How well do first-principles methods describe alpha-Li5GaO4?

Volume: calculated: hybrid DFT (HSE06) 9.42 Å³/atom; DFT (r2SCAN) 9.42 Å³/atom | expt.: 9.60 Å³/atom (diffraction)